Calculated properties

* hexagonal MgTl3 (#194): LDA a-axis length 6.603 Å, lattice parameter c 5.339 Å, volumetric mass density 10.50 g/cm³, mean nearest-neighbour (NN) spacing 3.265 Å, shortest Mg–X distance (X in the first shell) 3.268 Å, longest Mg–X distance (X = first-shell neighbor) 3.302 Å
* SnSi5C4Ge2 (P3m1): PBE a-axis length 3.420 Å, lattice parameter c 17.36 Å, volumetric mass density 4.272 g/cm³, mean nearest-neighbour (NN) spacing 1.992 Å, shortest C–X distance (X in the first shell) 1.870 Å, longest C–X distance (X = first-shell neighbor) 2.053 Å
* Ag5CuSn2 (Pmm2), -1.5% uniaxial strain along [100]: r²SCAN a-axis length 4.648 Å, lattice parameter b 5.943 Å, lattice parameter c 5.222 Å, volumetric mass density 9.675 g/cm³, mean nearest-neighbour (NN) spacing 2.873 Å, shortest Cu–X distance (X in the first shell) 2.844 Å
* rhombohedral ordered Ta0.5Nb0.5C (#166), +3.6% biaxial strain parallel to (0001): PBEsol a-axis length 3.256 Å, lattice parameter c 15.01 Å, volumetric mass density 10.77 g/cm³, mean nearest-neighbour (NN) spacing 2.254 Å, shortest Nb–X distance (X in the first shell) 2.267 Å, longest Nb–X distance (X = first-shell neighbor) 2.267 Å
* trigonal In3Sc2YN6 (#156), -1% biaxial strain parallel to (0001): PBEsol a-axis length 3.262 Å, lattice parameter c 15.89 Å, volumetric mass density 6.883 g/cm³, mean nearest-neighbour (NN) spacing 2.292 Å, shortest Sc–X distance (X in the first shell) 2.245 Å, longest Sc–X distance (X = first-shell neighbor) 2.277 Å
* trigonal Zn2CdMg3Se6 (#156): PBE a-axis length 4.200 Å, lattice parameter c 20.63 Å, volumetric mass density 4.162 g/cm³, mean nearest-neighbour (NN) spacing 2.547 Å, shortest Se–X distance (X in the first shell) 2.483 Å, longest Se–X distance (X = first-shell neighbor) 2.671 Å
* FeB-type titanium monosilicide, -1.5% biaxial strain parallel to (001): PBE a-axis length 6.436 Å, lattice parameter b 3.592 Å, lattice parameter c 5.045 Å, volumetric mass density 4.326 g/cm³, mean nearest-neighbour (NN) spacing 2.469 Å, shortest Si–X distance (X in the first shell) 2.386 Å [expt.: TiSi (Pnma): a = 6.55, b = 3.64, c = 4.99 Å (published cell of synthetic TiSi, on the paper's own axes); unstrained TiSi (FeB type, Pnma): density = 4.34 g/cm³]
* dolomite-type BaB2TiO6 (#148), uniaxial strain ∥ [0001]: +3%: PBEsol a-axis length 4.997 Å, lattice parameter c 16.79 Å, volumetric mass density 4.153 g/cm³, mean nearest-neighbour (NN) spacing 1.571 Å, shortest O–X distance (X in the first shell) 1.377 Å, longest O–X distance (X = first-shell neighbor) 1.377 Å [expt.: unstrained BaB2TiO6 (R-3): a = 5.021, c = 16.384 Å (diffraction)]
* HgMg3S4 (Pm), at 4.5 GPa: PBEsol a-axis length 6.390 Å, lattice parameter b 3.989 Å, lattice parameter c 6.817 Å, volumetric mass density 3.839 g/cm³, mean nearest-neighbour (NN) spacing 2.401 Å, average distance from the Mg site to its 4 nearest neighbors 2.393 Å
* wilkmanite (trinickel tetraselenide): PBE a-axis length 11.98 Å, lattice parameter b 3.678 Å, lattice parameter c 6.210 Å, volumetric mass density 6.923 g/cm³, mean nearest-neighbour (NN) spacing 2.429 Å, conventional unit-cell parameter β 120.4 deg [expt.: a = 12.15 Å (powder, diffraction, on the paper's own axes), density = 6.96 g/cm³ (wilkmanite, X-ray density)]
* tetragonal Ag3Na3O2I2 (#115), +1% biaxial strain parallel to (001): PBEsol a-axis length 4.682 Å, lattice parameter c 8.903 Å, volumetric mass density 5.772 g/cm³, mean nearest-neighbour (NN) spacing 2.454 Å, shortest Ag–X distance (X in the first shell) 2.169 Å, longest Ag–X distance (X = first-shell neighbor) 2.348 Å
* tetragonal SnPbBa2O6 (#123): r²SCAN a-axis length 4.215 Å, lattice parameter c 8.444 Å, volumetric mass density 7.710 g/cm³, mean nearest-neighbour (NN) spacing 2.255 Å, shortest Pb–X distance (X in the first shell) 2.107 Å, longest Pb–X distance (X = first-shell neighbor) 2.184 Å
* SrNi2As2 (I4/mmm): PBE a-axis length 4.155 Å, lattice parameter c 10.64 Å, volumetric mass density 6.416 g/cm³, mean nearest-neighbour (NN) spacing 2.561 Å, shortest Sr–X distance (X in the first shell) 3.302 Å, longest Sr–X distance (X = first-shell neighbor) 4.155 Å [expt.: a = 4.137, c = 10.188 Å (ThCr2Si2-type tetragonal, single crystal, 124 K, single-crystal x-ray diffraction)]
* AgBiGe2P4 (I-4): PBE a-axis length 5.994 Å, lattice parameter c 10.70 Å, volumetric mass density 5.064 g/cm³, mean nearest-neighbour (NN) spacing 2.440 Å, shortest P–X distance (X in the first shell) 2.361 Å, longest P–X distance (X = first-shell neighbor) 2.807 Å
* orthorhombic ordered Hf0.75Ti0.25O2 (#21): PBE a-axis length 5.587 Å, lattice parameter b 10.40 Å, lattice parameter c 5.593 Å, volumetric mass density 7.272 g/cm³, mean nearest-neighbour (NN) spacing 2.017 Å
* InGaP2 (P3m1), at 6 GPa: PBEsol a-axis length 3.886 Å, lattice parameter c 6.459 Å, volumetric mass density 4.845 g/cm³, mean nearest-neighbour (NN) spacing 2.351 Å, average distance from the P site to its 4 nearest neighbors 2.396 Å
* chalcopyrite CuInSe2 (I-42d), +2% biaxial strain in the (001) plane: PBEsol a-axis length 5.882 Å, lattice parameter c 11.30 Å, volumetric mass density 5.715 g/cm³, mean nearest-neighbour (NN) spacing 2.463 Å, shortest In–X distance (X in the first shell) 2.630 Å, longest In–X distance (X = first-shell neighbor) 2.630 Å [expt.: unstrained CuInSe2 (chalcopyrite, I-42d): a = 5.8, c = 11.5 Å, density = 5.77 g/cm³]
* tetragonal NbHfSr2O6 (#123), external pressure of 9 GPa: r²SCAN a-axis length 4.015 Å, lattice parameter c 8.044 Å, volumetric mass density 6.947 g/cm³, mean nearest-neighbour (NN) spacing 2.166 Å, shortest O–X distance (X in the first shell) 1.986 Å, longest O–X distance (X = first-shell neighbor) 2.036 Å
* monoclinic CuCo4Ru (#12), uniaxial strain ∥ [100]: -1.2%: PBE a-axis length 8.376 Å, lattice parameter b 2.553 Å, lattice parameter c 7.120 Å, volumetric mass density 9.633 g/cm³, mean nearest-neighbour (NN) spacing 2.497 Å, shortest Ru–X distance (X in the first shell) 2.504 Å
* Fe5Zn3Cr4O16 (C222): PBE+U a-axis length 8.489 Å, lattice parameter b 8.559 Å, lattice parameter c 8.518 Å
* monoclinic MgSiO3 (magnesium metasilicate) (#12), +1.5% biaxial strain parallel to (100): LDA a-axis length 12.17 Å, lattice parameter b 2.926 Å, lattice parameter c 5.652 Å, volumetric mass density 3.378 g/cm³, mean nearest-neighbour (NN) spacing 1.705 Å, shortest Si–X distance (X in the first shell) 1.598 Å [expt.: unstrained MgSiO3 (phase not stated): density = 3.192 g/cm³ (298 K, monoclinic crystals)]
* tetragonal Ru2CeSi2 (#139): PBEsol a-axis length 4.155 Å, lattice parameter c 9.595 Å, volumetric mass density 7.989 g/cm³, mean nearest-neighbour (NN) spacing 2.530 Å, shortest Si–X distance (X in the first shell) 2.369 Å, longest Si–X distance (X = first-shell neighbor) 2.519 Å [expt.: a = 4.19, c = 9.78 Å]
* rhombohedral ScGeSbTe4 (#160), +1% biaxial strain parallel to (0001): r2SCAN+rVV10 a-axis length 4.214 Å, lattice parameter c 41.52 Å, volumetric mass density 5.850 g/cm³, mean nearest-neighbour (NN) spacing 2.905 Å, shortest Sb–X distance (X in the first shell) 2.952 Å, longest Sb–X distance (X = first-shell neighbor) 3.275 Å
* Zn3As2 (Pn-3m): PBEsol a-axis length 5.839 Å, volumetric mass density 5.771 g/cm³, mean nearest-neighbour (NN) spacing 2.528 Å [expt.: a = 5.81 Å (diffraction); Zn3As2 (phase not stated): density = 5.609 g/cm³ (300 K, X-ray)]
* monoclinic Ga4Hg11P4Cl16 (#12), uniaxial strain ∥ [001]: -1%: LDA a-axis length 12.73 Å, lattice parameter b 7.016 Å, lattice parameter c 21.54 Å, volumetric mass density 5.497 g/cm³, mean nearest-neighbour (NN) spacing 2.258 Å, shortest Ga–X distance (X in the first shell) 2.131 Å [expt.: Ga4Hg11P4Cl16 (C2/m): a = 12.762, b = 7.353, c = 22.04 Å (293 K, X-ray diffraction, on the paper's own axes)]
* trigonal Ga2Tl2Se3Te (#156), uniaxial strain ∥ [11-20]: +1.2%: PBE+D3(BJ) a-axis length 4.022 Å, lattice parameter c 16.29 Å, volumetric mass density 6.587 g/cm³, mean nearest-neighbour (NN) spacing 2.643 Å, shortest Tl–X distance (X in the first shell) 2.713 Å, longest Tl–X distance (X = first-shell neighbor) 2.867 Å
* hexagonal Co6ZrGe6 (#191): PBE a-axis length 5.067 Å, lattice parameter c 7.769 Å, volumetric mass density 8.465 g/cm³, mean nearest-neighbour (NN) spacing 2.455 Å, shortest Co–X distance (X in the first shell) 2.430 Å, longest Co–X distance (X = first-shell neighbor) 2.629 Å [expt.: a = 5.061, c = 7.808 Å (single crystal, X-ray diffraction), density = 8.45 g/cm³]
* monoclinic Ni2PtZrSi4 (#6): r²SCAN a-axis length 5.100 Å, lattice parameter b 3.524 Å, lattice parameter c 6.683 Å, volumetric mass density 7.361 g/cm³, mean nearest-neighbour (NN) spacing 2.363 Å, conventional unit-cell parameter β 104.3 deg
* bcc caesium: PBEsol a-axis length 6.010 Å, volumetric mass density 2.034 g/cm³, mean nearest-neighbour (NN) spacing 5.205 Å [expt.: a = 6.14 Å (bcc, 298 K), density = 1.873 g/cm³ (at STP)]
* tetragonal SnSrLi2S4 (#121), external pressure of 2 GPa: PBEsol a-axis length 6.583 Å, lattice parameter c 7.639 Å, volumetric mass density 3.496 g/cm³, mean nearest-neighbour (NN) spacing 2.474 Å, shortest Li–X distance (X in the first shell) 2.419 Å, longest Li–X distance (X = first-shell neighbor) 2.419 Å [expt.: SnSrLi2S4 (tetragonal, I-42m) at ambient pressure: a = 6.659, c = 7.918 Å, density = 3.296 g/cm³ (calculated from X-ray cell)]
* orthorhombic ordered Zr0.75Ti0.25S2 (#38), external pressure of 4.5 GPa: PBE a-axis length 4.273 Å, lattice parameter b 8.686 Å, lattice parameter c 12.43 Å, volumetric mass density 4.161 g/cm³, mean nearest-neighbour (NN) spacing 2.494 Å, shortest Ti–X distance (X in the first shell) 2.423 Å
* orthorhombic Sn2Mg2STe3 (#47): PBEsol a-axis length 4.187 Å, lattice parameter b 6.079 Å, lattice parameter c 8.404 Å, volumetric mass density 5.441 g/cm³, mean nearest-neighbour (NN) spacing 2.918 Å, shortest S–X distance (X in the first shell) 2.834 Å